DFT results

post-perovskite GeMgO₃, under biaxial strain of +2% in the (100) plane | r²SCAN | theoretical lowest direct bandgap 3.362 eV [measured: unstrained GeMgO3 (Pbca): optical gap = 5.68 eV (polycrystal, 295 K, diffuse reflectance)]
rhombohedral I₅In₄Na (R3̄m, No. 166), under biaxial strain of +3.6% in the (0001) plane, other dimensions fixed | HSE06 | theoretical lowest direct bandgap 2.307 eV
tetragonal BaCa₂FGaO₄ (I4/mcm, No. 140), under biaxial strain of -3% in the (001) plane | LMBJ | theoretical lowest direct bandgap 6.399 eV
rhombohedral GaLaO₃ (R3̄c, No. 167) | HSE06 | theoretical lowest direct bandgap 5.674 eV [measured: GaLaO3 (Pnma): band gap = 4.4 eV]
monoclinic C₅H₄F₂OS₂ (C2/c, No. 15), under biaxial strain of +1% in the (100) plane | r²SCAN+D3(BJ) | theoretical lowest direct bandgap 3.568 eV
AgH4C2N3S2 (P21/c) | revPBE0 | theoretical lowest direct bandgap 4.537 eV
orthorhombic O₂Si (P2₁2₁2₁, No. 19) | PBEsol | theoretical lowest direct bandgap 5.553 eV [measured: O2Si (P42/mnm): optical gap = 8.75 eV (single crystal, 290 K, optical absorption threshold)]
orthorhombic LaPS (Pnma, No. 62) | WC (remark: doubtful: the gap is so narrow that the bands may be crossed or inverted) | theoretical lowest direct bandgap 0.653 eV
triclinic CaGeO₇SiTi (P1, No. 1) | DD-PBE0 | theoretical lowest direct bandgap 5.705 eV
triclinic Ag₂Br₂CdI₂ (P1, No. 1) | HSE06 | theoretical lowest direct bandgap 2.954 eV | isotropic shear modulus μ (Hill approximation) 4.82 GPa | E_Hill 12.60 GPa | polycrystalline Poisson's ratio ν (Hill average) 0.307 | polycrystalline P-wave velocity 1.900 km/s | transverse sound velocity v_t of the polycrystalline aggregate 1.003 km/s
monoclinic F₈Na₃Ta (C2/c, No. 15), under biaxial strain of +1% in the (100) plane | evGW0@r²SCAN | theoretical lowest direct bandgap 10.08 eV
BiGaSeO6 (P312), on the lattice of BiGaTeO6 | HSE06 (remark: doubtful: two programs disagree under PBEsol) | theoretical lowest direct bandgap 3.033 eV
triclinic C₁₆H₃₀Si₂ (P1̄, No. 2), under 2 GPa | r²SCAN+D3(BJ) | theoretical lowest direct bandgap 3.858 eV
monoclinic SiTe (Cm, No. 8) | HSE06 | theoretical lowest direct bandgap 1.070 eV
tetragonal AlCs₃F₆ (I4/mmm, No. 139) | evGW0@PBEsol | theoretical lowest direct bandgap 9.687 eV
rhombohedral GaN₅Sc₂Y₂ (R3̄m, No. 166) | HISS | theoretical lowest direct bandgap 2.716 eV
tetragonal AlAs₃Ga₂ (I4̄m2, No. 119) | HSE06@PBE | theoretical lowest direct bandgap 1.634 eV
trigonal As₃Ga₂In₄P₃ (P3m1, No. 156) | SCAN | theoretical lowest direct bandgap 0.291 eV
Al7PSb6 (I-4m2) | PBEsol | theoretical lowest direct bandgap 0.776 eV
ScIn5B2N8 (P3m1) | LDA | theoretical lowest direct bandgap 0.282 eV
monoclinic C₈H₆Se₂ (P2₁/c, No. 14), under 2 GPa | B1WC | theoretical lowest direct bandgap 3.422 eV
δ-GaSe (P63mc) | evGW0@r²SCAN | theoretical lowest direct bandgap 2.298 eV [measured: GaSe (P63mc): band gap = 3.0 eV (film, 2 layers, 77 K, scanning tunnelling spectroscopy)]
monoclinic Ag₂Al₂S₃Te (C2, No. 5), +1.6% uniaxial deformation along [001] | GW (G0W0 from HSE06) | theoretical lowest direct bandgap 3.054 eV
trigonal Br₂I₄Sn₃ (P3̄m1, No. 164), under 2 GPa | evGW0@PBEsol | theoretical lowest direct bandgap 2.301 eV
orthorhombic MoO₃ (Cmcm, No. 63), +1% uniaxial deformation along [100] | GW (G0W0 from r²SCAN) | theoretical lowest direct bandgap 1.508 eV [measured: MoO3 (orthorhombic alpha-MoO3, Pnma): smallest direct gap = 3.2 eV (nanostructure, diffuse reflectance spectroscopy)]
trigonal Ga₃O₁₄Si₂TaZn₃ (P321, No. 150) | PBE0 | theoretical lowest direct bandgap 5.387 eV
BiF3 (Cmcm) | evGW@r²SCAN | theoretical lowest direct bandgap 7.912 eV | optical transition energy (median) 11.34 eV
GeSeTe (P1) | B1WC | theoretical lowest direct bandgap 0.880 eV
post-aragonite CCaO₃ (Pmmn, No. 59), under 8 GPa | AM05 | theoretical lowest direct bandgap 4.425 eV
monoclinic Fe₂N₃NaSr₂ (C2/c, No. 15), -4.5% uniaxial deformation along [100] | mBJ | theoretical lowest direct bandgap 1.144 eV
orthorhombic Au₂GeS₄Sr (I222, No. 23) | HSE06 | theoretical lowest direct bandgap 1.617 eV | optical transition energy (median) 5.778 eV
wurtzite-stannite Cu₂GeHgS₄ (Pmn2₁, No. 31), under 8 GPa | r²SCANh | theoretical lowest direct bandgap 1.381 eV [measured: Cu2GeHgS4 (high-temperature orthorhombic, Pmn21) at ambient pressure: band gap = 1.6 eV]